Computed values

| Formula | Symmetry | Functional | Remark | Result | experimental value |
|---|---|---|---|---|---|
| Rh-Ti-Sn compound Rh2TiSn | I4/mmm | vdW-DF2 | - | formation enthalpy -0.56 eV per atom | - |
| anosovite-type tantalum(V) nitride | - | PBE+D3 | the highest of several in any direction | longitudinal optical phonon frequency at the Γ point 937 1/cm | - |
| manganese tungstate | P2/c | r2SCAN+rVV10 | - | effective isotropic shear modulus μ 59.9 GPa; effective isotropic Young modulus Y 158 GPa; effective isotropic Poisson ratio 0.319; c11 210 GPa; c12 102 GPa; c13 114 GPa | - |
| diyttrium carbide electride | - | HSE06 | - | calculated bandgap energy 0.00 eV | band gap = 0 eV (metallic, no gap) |
| spinel LiO4Ti2 | - | BEEF-vdW | - | net spin moment 0.00 μ_B/atom | - |
| Mn-Ga compound MnGa4 | Im-3m | r²SCAN | - | μ_spin(Mn) 1.90 μ_B | ordered moment = 0.8 μB (cubic PtHg4 type, for Mn, 1.5 K, neutron powder diffraction) |
| Ti-Rh compound TiRh | P4/mmm | rVV10 | - | cell volume per atom 15.2 Å³/atom | volume = 14.60 Å³/atom (diffraction) |
| calcium zinc oxysulfide | P63mc | BLYP | - | cell volume per atom 18.5 Å³/atom | - |
| filled skutterudite EuOs4Sb12 | - | HSE06 | - | ΘD 298 K | Debye temperature = 304 K (filled skutterudite, single crystal, calorimetric, fitted together with an Einstein mode) |
| B2 HfCo | Pm-3m | PBE | - | net spin moment 0.46 μ_B/atom | - |
| CoF2 | P42/mnm | BEEF-vdW | - | effective isotropic shear modulus μ 31.3 GPa; effective isotropic Young modulus Y 84.4 GPa; effective isotropic Poisson ratio 0.348; c11 107 GPa; c12 86.9 GPa; c13 72.4 GPa | shear modulus = 39.22 GPa (rutile, 298 K, Hill average from single-crystal elastic constants, resonance), Poisson's ratio = 0.347 (rutile, 298 K, Hill average from single-crystal elastic constants, ultrasonic pulse) |
| zinc chromite | Fd-3m | BEEF-vdW | - | cell volume per atom 10.7 Å³/atom | volume = 10.32 Å³/atom (298 K, diffraction) |
| neighborite (sodium magnesium fluoride) | - | r2SCAN, at 300 K with vibrations | - | cell volume per atom 11.4 Å³/atom | volume = 11.15 Å³/atom (50 K, diffraction) |
| CdSc2S4 | Fd-3m | r2SCAN+rVV10 | - | cohesive energy 4.98 eV per atom | - |
| Li2ZnGe | F-43m | HSE06+D3 | - | calculated bandgap energy 0.44 eV | - |
| cubic double perovskite barium magnesium tungstate | - | optB88-vdW | without LO-TO splitting | highest-frequency Γ mode without LO–TO splitting 790 1/cm | highest zone-centre phonon = 813 cm⁻¹ (powder, Raman) |